DFT (r2SCAN) run on Sc4Hf4C7 [P2/m] finished: bulk modulus = 170 GPa
DFT (r2SCAN) run on Na8CdSb2O10 [P-1] finished: bulk modulus = 83 GPa
DFT (r2SCAN) run on Sc4C3 [I-43d] finished: bulk modulus = 118 GPa; vs experiment: bulk modulus = 157 GPa
r²SCAN+rVV10 run on PbGaF7 [P2_1] finished: bulk modulus = 68 GPa
DFT (PBEsol) run on Ca2Ir2Sn [C2/c] finished: bulk modulus = 87 GPa
DFT (r2SCAN) run on Sc6WN8 [Fm-3m] finished: bulk modulus = 198 GPa
DFT (r2SCAN) run on ZnIn4As4Te [I-4] finished: bulk modulus = 54 GPa
r²SCAN+rVV10 run on LiAsTeO6 [P312] finished: bulk modulus = 89 GPa